[SevenNet-l3i5 (machine-learned potential)] CO2 (space group Fm-3m): average volume per atom = 7.4 A^3/atom; vs experiment: CO2 (Pa-3): volume 14.82 Å³/atom (150 K, diffraction)
[DFT-LDA] tetragonal BeZnPb2As4 (space group I-42m): near-Fermi-level density of states (DOS, window half-width ≈ 0.2 eV) = 0.086 states/eV per atom